First-principles data

At the rev-vdW-DF2 level, TiCd in P4/nmm (+3% biaxial strain in (001), no Poisson relaxation) shows a calculated bandgap energy of 0.00 eV.
According to r²SCAN+rVV10+SOC, Ag2InSn in P4/mmm has a calculated bandgap energy of 0.00 eV.
At the DFT (r2SCAN) level, ZrTi2C3 in P-3m1 shows a calculated bandgap energy of 0.00 eV.
At the hybrid DFT (HSE06) level, CdAlInSe4 in I-4 shows a calculated bandgap energy of 2.40 eV.
According to SCAN, Sc4SeS3 in Pm-3m has a calculated bandgap energy of 0.00 eV.
According to HSE06@PBE, RbBiS2 in R-3m (same cell size and shape as KBiS2) has a calculated bandgap energy of 1.99 eV. Measurements on unstrained RbBiS2 (R-3m) find a band gap of 1.36 eV (300 K, thermal gap).
According to rev-vdW-DF2, ZnAlInSe4 in I-4 has a calculated bandgap energy of 1.34 eV.
At the GLLB-SC level, MgZn2O3 in I-4m2 (+4.5% [001] uniaxial strain, lateral dimensions fixed) shows a calculated bandgap energy of 3.31 eV. Experiment gives MgZn2O3 (alloy, P63mc) a band gap of 3.99 eV (film, optical transmission).
At the GW (G0W0 from PBEsol) level, C in Fd-3m (-2% biaxial strain in the (001) plane) shows a calculated bandgap energy of 5.14 eV. In experiments on unstrained C (diamond, Fd-3m), the band gap is 5.47 eV (300 K).
At the DFT-PBEsol level, GaScAl2N4 in R-3m shows a calculated bandgap energy of 1.19 eV.
At the GW (G0W0 from PBE) level, δ-HAlO2 in Pmn2_1 (+3% biaxial strain in (001), no Poisson relaxation) shows a calculated bandgap energy of 7.99 eV.
At the DFT (LDA) level, half-Heusler LuNiBi in F-43m (remark: doubtful: the gap is so narrow that the bands may be crossed or inverted) shows a calculated bandgap energy of 0.11 eV.
According to DFT (LDA), NaCl-type NaBr (at p = 1.5 GPa) has a calculated bandgap energy of 4.05 eV. Measurements on NaBr (rock-salt, Fm-3m) at ambient pressure find a band gap of 7.5 eV (approximate).
At the HSE06@PBE level, KH in Fm-3m shows a calculated bandgap energy of 4.49 eV.
According to GW (G0W0 from PBE), Ge3Si in P-4m2 (ε_[001] = +1.5%, uniaxial) has a calculated bandgap energy of 0.63 eV.
At the B3LYP level, Sn2GeSi in P-4m2 (ε_[001] = +2%, uniaxial) shows a calculated bandgap energy of 0.90 eV.
At the GW (G0W0 from PBE) level, NaCl-type CaTe (+2% biaxial strain in (001), no Poisson relaxation) shows a calculated bandgap energy of 2.89 eV. When unstrained CaTe (Fm-3m) is measured, the optical gap is 4.1 eV.
According to GW (G0W0 from PBE), LiBeAs in P4/nmm (same cell size and shape as LiBeP) has a calculated bandgap energy of 1.71 eV.
At the DFT (LDA) level, 3R-CuInO2 (at p = 1.5 GPa) shows a calculated bandgap energy of 0.47 eV.
According to hybrid DFT (HSE06), AlAs has a calculated bandgap energy of 2.13 eV. In experiments on it, the band gap is 2.15 eV (300 K).
According to DFT-PBEsol, Li4Zn3CdAs4 in P-43m has a calculated bandgap energy of 0.47 eV.
At the DFT (r2SCAN) level, Tl2NaRhF6 in Fm-3m shows a calculated bandgap energy of 2.36 eV.
At the GW (G0W0 from PBEsol) level, AlBP2 in P-4m2 shows a calculated bandgap energy of 1.32 eV.
At the GW (G0W0 from PBE) level, MgAgAs-type HfNiSn shows a calculated bandgap energy of 0.94 eV. Measurements on HfNiSn (F-43m) find a band gap of 0.49 eV (roughly, above 200 K, from the activation of conduction, on a single crystal).